Calculated properties

| Compound | Symmetry | System | Theory | Remark | Result | experiment |
|---|---|---|---|---|---|---|
| WGeSi(100) | Ibam | thickness t = 12.0 Å | r²SCAN | - | calculated band-gap energy 0.00 eV | - |
| MnPdNiAl(110) | P4mm | thickness t = 4.2 Å | GGA-PBE | - | mean NN distance 2.468 Å; film thickness t from the outermost nuclear positions 2.327 Å; minimum distance between any two atoms 2.427 Å | - |
| Ti₂SeS(100) | Imm2 | thickness t = 9.9 Å | rev-vdW-DF2 | - | E_vac − E_F 3.88 eV | - |
| CrMoN₂ | P3m1 | Mn on the Cr site (Mn_Cr) (site 1 of 2), dopant: Mn, 25% | LDA | - | a-axis lattice constant 2.751 Å; lattice constant c 10.67 Å; ⟨d⟩ from the doped site to its 6 NNs 2.022 Å; per-atom volume change ΔV/V_0 0.144 % | - |
| SnSi4C5 | R3m | - | PBE+D3(BJ) | doubtful: it includes the strain energy of another functional's geometry | formation energy per atom 0.03 eV atom⁻¹ | - |
| BiSbS₂I₂ | Pmc2₁ | Sn on the Bi site (Sn_Bi), 1 out of 4 | LDA | doubtful: the moment doesn't fit the electron count, so bands are partly filled on this k-mesh | cell spin magnetic moment 0.625 Bohr magnetons; max. atomic spin moment m_s 0.166 Bohr magnetons | - |
| L10 PdAu | P4/mmm | (110) surface, 10.0 Å film | GGA-PBEsol | - | E_vac − E_F 5.46 eV | - |
| BiSbSe₂Te | R3m | two-dimensional (2D) nanosheet, layer count 2 | HSE06@PBE | - | calculated E_g^dir 0.965 eV | bulk BiSbSe2Te (alloy, R-3m): band gap 0.26 eV (5 K, onset of infrared transmittance) |
| lithium aluminum disulfide(11-20) | P3m1 | thickness t = 7.5 Å | GGA-PBEsol | - | E_vac − E_VBM 6.18 eV | - |
| CdHgZnTe3 | Imm2 | - | MACE-MPA-0 (machine-learned potential) | - | compression modulus 38 GPa | - |
| hafnium(IV) silicate(010) | Cmmm | thickness t = 9.8 Å | GGA-PBEsol | doubtful: it includes the strain energy of another functional's geometry | surface energy 1.53 J/m2 | - |
| CsKNaAlH6 | F-43m | - | GGA-PBE | - | electron effective mass m* 0.39 mₑ | - |
| Na₃AlP₂ | Ibam | Te on the P site (Te_P), dopant: Te, 6.25% | HSE | - | calculated max. energy gap near E_F 1.674 eV; calculated ε(lowest unoccupied) − ε(highest occupied) 0.000 eV; max. atomic spin moment m_s 0.017 Bohr magnetons | - |
| MgCdZn₆O₈ | Cm | - | r²SCAN | - | electron effective mass m* 0.20 mₑ | - |
| thortveitite-type cadmium pyrovanadate | - | - | GGA-PBEsol | - | minimum distance between any two atoms 1.704 Å | - |
| rock-salt CsCl | Fm-3m | (001) surface, 10.4 Å film | HSE06@PBE | - | E_vac − E_VBM 6.81 eV | CsCl (Pm-3m): ionisation energy 7.71 eV (photoelectric threshold) |